DFT results

r²SCAN predicts that Mg2GaGe2P5 in C2221 has an elastic shear modulus of 39 GPa and an elastic modulus of 100 GPa.
r²SCAN predicts that Pb<sub>3</sub>Ru<sub>3</sub>O<sub>10</sub> in I4<sub>1</sub>/amd has an elastic shear modulus of 86 GPa and an elastic modulus of 216 GPa.
r²SCAN gives Hf<sub>24</sub>In<sub>7</sub>Ga<sub>8</sub>B<sub>24</sub> in P-62m an elastic shear modulus of 96 GPa and an elastic modulus of 239 GPa.
r²SCAN gives Mo<sub>26</sub>Sb in R-3m an elastic shear modulus of 91 GPa and an elastic modulus of 243 GPa.
r2SCAN+rVV10 gives CaPdAs in Pnma an elastic shear modulus of 42 GPa and an elastic modulus of 109 GPa.
r²SCAN predicts that VO(AsO4) in P4/n has an elastic shear modulus of 38 GPa and an elastic modulus of 85 GPa.
r2SCAN+rVV10 gives InAl<sub>2</sub>Sb<sub>3</sub> in Cmc2<sub>1</sub> an elastic shear modulus of 28 GPa and an elastic modulus of 72 GPa.
r²SCAN predicts that PbScIn<sub>9</sub>Hf(BO<sub>3</sub>)<sub>12</sub> in P3 has an elastic shear modulus of 66 GPa and an elastic modulus of 173 GPa.
r²SCAN predicts that Zn<sub>3</sub>(AsO<sub>4</sub>)<sub>2</sub> in R3 has an elastic shear modulus of 22 GPa and an elastic modulus of 58 GPa.
r²SCAN predicts that FeNiB in Fmmm has an elastic shear modulus of 117 GPa and an elastic modulus of 302 GPa.
r2SCAN+rVV10 predicts that RbTlIn<sub>2</sub>Te<sub>4</sub> in P4/mcc has an elastic shear modulus of 15 GPa and an elastic modulus of 36 GPa.
r²SCAN gives ScTaO4 in I-4m2 an elastic shear modulus of 58 GPa and an elastic modulus of 157 GPa.
r²SCAN gives AcB6 in Cmmm an elastic shear modulus of 48 GPa and an elastic modulus of 125 GPa.
r²SCAN predicts that YGaC in Cmcm has an elastic shear modulus of 42 GPa and an elastic modulus of 113 GPa.
r²SCAN gives LiGdOSe in P4/nmm an elastic shear modulus of 40 GPa and an elastic modulus of 102 GPa.
r²SCAN predicts that Y<sub>2</sub>SbO<sub>2</sub> in I4/mmm has an elastic shear modulus of 36 GPa and an elastic modulus of 95 GPa.
r²SCAN gives Zn<sub>9</sub>Ge<sub>8</sub>Ta<sub>2</sub>O<sub>30</sub> in R-3 an elastic shear modulus of 60 GPa and an elastic modulus of 162 GPa.
r²SCAN gives NaTaN<sub>2</sub> in Fd-3m an elastic shear modulus of 142 GPa and an elastic modulus of 338 GPa.
r²SCAN predicts that C54 NbSi<sub>2</sub> has an elastic shear modulus of 130 GPa and an elastic modulus of 310 GPa. In experiments on NbSi2 (P6222), the shear modulus is 153.2 GPa (single crystal, resonant ultrasound spectroscopy) and the Young's modulus is 362 GPa.
r²SCAN predicts that BiBO<sub>3</sub> in P6<sub>3</sub> has an elastic shear modulus of 29 GPa and an elastic modulus of 76 GPa.
r²SCAN predicts that Zr3Ir2C2 in R-3m has an elastic shear modulus of 94 GPa and an elastic modulus of 246 GPa.
r²SCAN predicts that CrB-type YCo in Cmcm has an elastic shear modulus of 31 GPa and an elastic modulus of 81 GPa.
r²SCAN gives Sc2HfFe5Co in P-3m1 an elastic shear modulus of 79 GPa and an elastic modulus of 198 GPa.
r2SCAN+rVV10 gives KH<sub>2</sub>S<sub>3</sub> in P1 an elastic shear modulus of 5 GPa and an elastic modulus of 14 GPa.
r2SCAN+rVV10 predicts that Sr<sub>11</sub>InSb<sub>9</sub> in Iba2 has an elastic shear modulus of 24 GPa and an elastic modulus of 58 GPa.
r2SCAN+D4 gives LaSbSe<sub>4</sub> in P2<sub>1</sub>/m an elastic shear modulus of 30 GPa and an elastic modulus of 77 GPa.
r²SCAN gives Tl2Ge2O7 in Fd-3m an elastic shear modulus of 72 GPa and an elastic modulus of 194 GPa.
r²SCAN gives CaLu2Rh2GeSi2 in Cmcm an elastic shear modulus of 66 GPa and an elastic modulus of 164 GPa.
r²SCAN predicts that MgNiIn2 in Cmcm has an elastic shear modulus of 27 GPa and an elastic modulus of 73 GPa.
r²SCAN gives ordered Hg<sub>0.5</sub>Zn<sub>0.5</sub>AsP in P2<sub>1</sub>/c an elastic shear modulus of 32 GPa and an elastic modulus of 81 GPa.
r²SCAN gives Zr<sub>36</sub>O<sub>37</sub> in Amm2 an elastic shear modulus of 127 GPa and an elastic modulus of 317 GPa.
GGA-PBEsol gives TaNiB in Cmcm an elastic shear modulus of 165 GPa and an elastic modulus of 412 GPa.